Simulation summary

PW91 run on chromium ditelluride, sheet (remark: not the ground state) finished: magnetic moment per atom = 0.78 Bohr magnetons per atom
vdW-DF-cx run on GaAlSb2 in Cm, monoclinic finished: hole conductivity effective mass (directional harmonic mean) = 0.097 m_e
PET-OMAD-S (machine-learned potential) run on HfZr5N6 in C2/m, monoclinic, +2% equibiaxial strain in (100) finished: strain energy Es = 12.66 meV atom⁻¹, average in-plane stress (tensile positive) = 8.480 GPa
DFT-PBE run on Hf2TiNiSi4 in Pm, monoclinic finished: density of states within about 0.2 eV of the Fermi energy = 0.525 states/eV per atom
DFT-PBE run on AlBAs2 in R3m, rhombohedral finished: electron band mass = 0.12 m_e
DFT (LDA) run on PtPdNi2Si4 in Pm, monoclinic, +2% equibiaxial strain in (010) finished: density of states within about 0.2 eV of the Fermi energy = 0.333 states/eV per atom, strain energy Es = 6.568 meV atom⁻¹, average in-plane stress (tensile positive) = 4.096 GPa
PET-OMat-S (machine-learned potential) run on InGaN2 in Pmn21, +2% biaxial strain in the (001) plane finished: strain energy Es = 9.944 meV atom⁻¹, average in-plane stress (tensile positive) = 5.575 GPa
DFT-r2SCAN run on Pb3HfTi2O9 in Pmm2, orthorhombic finished: cell volume per atom = 13.4 Å3/atom
DFT-PBE run on SnTiC2 in R-3m, rhombohedral, pressure: 1.5 GPa finished: density of states within about 0.2 eV of the Fermi energy = 0.227 states/eV per atom, mean magnitude of the group velocity on the Fermi surface = 5.173 10⁵ m/s
PET-OMat-S (machine-learned potential) run on CuNiSeTe in R3m, rhombohedral finished: elastic tensor component C44 = 38.56 GPa, Poisson's ratio (Voigt–Reuss–Hill average) = 0.348, aggregate compressional wave velocity VP = 4.019 km/s, shear sound speed (polycrystalline) = 1.942 km/s, ΘD (elastic) = 248.6 K
DFT-PBE run on CsRbF2 in P4/mmm, tetragonal finished: cell parameter a = 4.209 angstrom, cell length c = 5.943 angstrom, volumetric mass density = 4.043 g cm⁻³, average nearest-neighbor distance = 2.972 angstrom
DFT-PBEsol run on RuSTe in Cm, +2% biaxial strain in the (001) plane finished: cell parameter a = 19.00 angstrom, lattice parameter b = 3.781 angstrom, cell length c = 5.036 angstrom, volumetric mass density = 7.181 g cm⁻³, average nearest-neighbor distance = 2.418 angstrom, shortest Te–X distance (X in the first shell) = 2.549 angstrom
EAM (force field) run on AlCu in Pmmn, orthorhombic, +3.6% equibiaxial strain in (010) (remark: doubtful: it relaxed to a cell whose proportions differ from the given one's by over 8%; without LO-TO splitting) finished: ω_max(Γ) = 273 cm-1
vdW-DF2 run on rock-salt InN in Fm-3m finished: cell volume per atom = 14.6 Å3/atom [measured: InN (P63mc): volume 15.39 Å³/atom (diffraction)]
DFT-PBEsol run on Nb3Se4 in P63/m finished: density of states within about 0.4 eV of the Fermi energy = 0.419 states/eV per atom, G_VRH = 50.33 GPa, Hill-averaged Young's modulus = 126.1 GPa, elastic tensor component C11 = 125.5 GPa, elastic tensor component C12 = 40.77 GPa, elastic tensor component C13 = 71.16 GPa
DFT-PBEsol run on CoPt2Cu2 in R3m, rhombohedral finished: magnetic moment per atom = 0.39 Bohr magnetons per atom
PET-OMat-S+D3(BJ) (machine-learned potential) run on Si3Ge3N8 in R3, rhombohedral finished: elastic tensor component C44 = 107.2 GPa, Poisson's ratio (Voigt–Reuss–Hill average) = 0.271, empirically predicted hardness HV = 18.33 GPa, aggregate compressional wave velocity VP = 9.075 km/s, shear sound speed (polycrystalline) = 5.089 km/s, ΘD (elastic) = 770.5 K
MACE-MPA-0 (machine-learned potential) run on PtTe2 in P-3m1, -1.5% biaxial strain in the (10-10) plane finished: strain energy Es = 3.321 meV atom⁻¹, average in-plane stress (tensile positive) = -1.393 GPa
HSE06@PBE run on GeSi3 in R3m finished: calculated E_gap = 1.07 eV
DFT (LDA) run on Al2NP in P3m1, trigonal finished: G_VRH = 59.80 GPa, Hill-averaged Young's modulus = 153.6 GPa, elastic tensor component C11 = 192.0 GPa, elastic tensor component C12 = 81.57 GPa, elastic tensor component C13 = 67.41 GPa, elastic tensor component C33 = 256.4 GPa
CHGNet 0.3.0 (machine-learned potential) run on cubic caesium lead bromide in Pm-3m, cubic, uniaxial [110] strain of +2.4% finished: strain energy Es = 0.388 meV atom⁻¹, uniaxial stress (tension positive) = 0.105 GPa
PBE+D3(BJ)-ATM+SOC run on Ag in Im-3m (remark: doubtful) finished: density of states within about 0.2 eV of the Fermi energy = 0.287 states/eV per atom
DFT-PBE run on LaBiAl2O6 in R32, rhombohedral, [1-100]–[0001] shear strain: +2.25% (remark: doubtful: the cells may differ in a second way, such as a distortion that only some of them made, so their differences needn't come from the stated change) finished: hole conductivity effective mass (directional harmonic mean) = 1.492 m_e
optB88-vdW run on Hf2ZrNiSi4 in Pm, monoclinic finished: density of states within about 0.2 eV of the Fermi energy = 0.534 states/eV per atom